According to DFT (PBEsol), Zr$_{8}$Ge$_{8}$Sb$_{2}$AsTe$_{5}$ [Cmm2, #35] has a volume of 20.6 Å³ per atom.

According to r2SCAN meta-GGA, Zn$_{3}$BN$_{3}$ [R3c, #161] has a volume of 10.6 Å³ per atom.

At the r2SCAN meta-GGA level, Li$_{2}$HgSiO$_{4}$ [Pmn2$_{1}$, #31] shows a volume of 11.2 Å³ per atom.

According to HSE06 hybrid DFT, Cu$_{4}$Mg$_{4}$NiO$_{9}$ [C2/m, #12] has a volume of 9.6 Å³ per atom.

At the r2SCAN meta-GGA level, ScAl [P4, #75] shows a volume of 19.3 Å³ per atom.

At the r2SCAN meta-GGA level, Ba3SiTe5 [Pna21] shows a volume of 39.7 Å³ per atom.

At the r2SCAN meta-GGA level, Li$_{4}$GaAl$_{3}$O$_{8}$ [C2, #5] shows a volume of 10.6 Å³ per atom.

At the r2SCAN meta-GGA level, RhPdCu$_{2}$ZnAl$_{3}$ [R3m, #160] shows a volume of 13.2 Å³ per atom.

At the r2SCAN meta-GGA level, Hf$_{3}$AsN$_{3}$ [P4$_{2}$/mnm, #136] shows a volume of 15.1 Å³ per atom.

At the r2SCAN meta-GGA level, Sr$_{3}$SiO$_{5}$ (strontium oxyorthosilicate) [P6$_{3}$mc, #186] shows a volume of 15.9 Å³ per atom. Experiment gives Sr3SiO5 (P4/ncc) a volume of 14.44 Å³/atom (diffraction).

At the r2SCAN meta-GGA level, V5S6 [C2/m] shows a volume of 16.5 Å³ per atom.

At the HSE06 hybrid DFT level, CaAs2O6 [P-31m] shows a volume of 11.5 Å³ per atom.

According to r2SCAN meta-GGA, Ac$_{2}$AgPO$_{2}$ [P6$_{3}$/mmc, #194] has a volume of 20.8 Å³ per atom.

At the r2SCAN meta-GGA level, Gd$_{6}$CrO$_{12}$ [R-3, #148] shows a volume of 13.7 Å³ per atom.

At the DFT (PBEsol) level, Ti8Pt8Si7Sb [F-43m] shows a volume of 17.0 Å³ per atom.

According to r2SCAN meta-GGA, Y$_{11}$N$_{13}$ [P4/mmm, #123] has a volume of 15.3 Å³ per atom.